C18Br6 (Fdd2): theory against experiment

Volume
- calculated, vdW-DF2: 20.61 Å³/atom
- calculated, DFT-LDA: 17.99 Å³/atom
- calculated, HSE06+D3(BJ): 19.31 Å³/atom
- calculated, r2SCAN+D3(BJ)-ATM: 19.52 Å³/atom
- calculated, r2SCAN+D3(BJ): 19.34 Å³/atom
- calculated, rVV10: 19.15 Å³/atom
- calculated, SevenNet-l3i5+D3(BJ) (machine-learned potential): 20.21 Å³/atom
- measured: 19.28 Å³/atom (150 K, diffraction)